Simulation summary

With r²SCAN, we obtain for trigonal Hf-Zr-Rh compound HfZr2Rh3 [No. 164] a net spin moment of 0.00 μ_B/atom.
With r²SCAN, we obtain for Y3InN2 [P63/mmc] a modulus of rigidity of 70 GPa and an E of 173 GPa.
With r²SCAN, we obtain for tetragonal Zr-Ir-Ga compound Zr4IrGa [No. 124] (remark: the crystal is unstable) an energy released on H2 uptake of 2.32 eV per molecule.
Calculations on cubic V-Cr compound VCr3 [No. 225] with r²SCAN yield a largest atomic magnetic moment of 2.29 Bohr magnetons, a saturation magnetization of 0.11 T, a Fermi-level spin polarization magnitude of 57 % and a ferromagnetic stabilization energy relative to the lowest competing magnetic order of -93 meV per magnetic atom.
With r²SCAN, we obtain for triclinic K2GeOS2 [No. 2] a density ρ of 2.49 g/cc and an atomization energy per atom of 3.80 eV/atom.
Calculations on orthorhombic CoHPO3·H2O [No. 29] with r2SCAN+U+rVV10 yield a largest atomic magnetic moment of 2.63 Bohr magnetons, a saturation magnetization of 0.00 T and a ferromagnetic stabilization energy relative to the lowest competing magnetic order of -1 meV per magnetic atom.
With r²SCAN, we obtain for orthorhombic cobalt arsenide sulfide [No. 31] an energy change ΔE on losing sulfur as a solid of 1.03 eV per S atom and a mass fraction released as S in the first step of 19.3 %.
Calculations on cubic Y-Mn-Ni compound YMnNi4 [No. 216] with r²SCAN yield a bulk modulus K of 147 GPa.
Calculations on triclinic Na2H4Te2O7 [No. 2] with HSE yield a calculated band gap of 5.02 eV.
With r²SCAN, we obtain for popovite (Cu5O2(AsO4)2) a largest atomic magnetic moment of 0.65 Bohr magnetons, a saturation magnetization of 0.00 T and a ferromagnetic stabilization energy relative to the lowest competing magnetic order of -13 meV per magnetic atom.
Calculations on SmRh2Ge2 [I4/mmm] with r²SCAN yield a ΔEf of -0.97 eV/atom.
With HSE, we obtain for tetragonal diruthenium trisilicide a ΔEf of -0.78 eV/atom.
With r2SCAN+rVV10, we obtain for tetragonal CuPS3 [No. 136] a net spin moment of 0.00 μ_B/atom.
With AFQMC on the volume (with the RPA's size correction), we obtain for tetragonal CaZnF4 (calcium zinc fluoride) [No. 88] an auxiliary-field QMC bulk modulus B of 76.2 GPa, an equilibrium volume V0 from auxiliary-field QMC of 12.70 Å3/atom and a volume correction ΔV/V from AFQMC of 2.0 %. In experiments on it, the volume is 13.00 Å³/atom (diffraction).
Calculations on trigonal BaBi2O6 (barium bismuth oxide) [No. 162] with r2SCAN+rVV10 yield a bulk modulus K of 80 GPa.
With r2SCAN+rVV10, we obtain for Ca2NBr [R-3m] a V/N of 20.1 Å3/atom.